Calculated properties

crystal, space group, system, method, V/N [Å^3/atom], lab value
CCoSc, P4₂/mmc, "AFM, alternating (110) planes", PBEsol, 13, -
Pb₅SSe₂Te₂, Imm2, -, HSE06, 31, -
Rh (rhodium metal), Fm3̄m, under uniaxial strain of +1.2% in the [111] direction, PBEsol, 14, unstrained Rh (Fm-3m): volume 13.75 Å³/atom (diffraction)
SiC, I-4, -, MS2, 11, "SiC (27-layer polytype, R3m): volume 10.34 Å³/atom (diffraction)"